| crystal | symmetry | theory | atomic volume [Å³/atom] | measured |
|---|---|---|---|---|
| In₃NiY₂ | Pmm2 | r²SCAN | 23.3 | - |
| C5H3ClCuN2O2 | Pbcm | r2SCAN+rVV10 | 11.3 | volume = 11.73 Å³/atom (298 K, diffraction) |
| Sc5Pd4Ge6 | Immm | r²SCAN | 17.5 | - |
| Cu₃PdLa₃ | Imm2 | r²SCAN | 23.9 | - |
| RbCO2N5 | Cc | r²SCAN | 15.2 | volume = 14.79 Å³/atom (100 K, diffraction) |
| Pd2CuIn | Fm-3m | r²SCAN | 15.3 | - |
| Hg₂KCs₃F₉ | P3̄m1 | r²SCAN | 20.0 | - |
| Sr2ScHfAs4 | P2/m | r2SCAN+rVV10 | 24.7 | - |
| AlNi₃La₂Ge₄ | P4̄m2 | r²SCAN | 17.7 | - |
| Ce5C2Cl9 | P-1 | r2SCAN+U | 24.3 | volume = 23.93 Å³/atom (diffraction) |
| AgRb₂Cl₂F₂ | I4/mmm | r²SCAN | 23.4 | - |
| Cu₃Sc₂Se₆O₁₈ | P2₁/c | r²SCAN | 14.3 | - |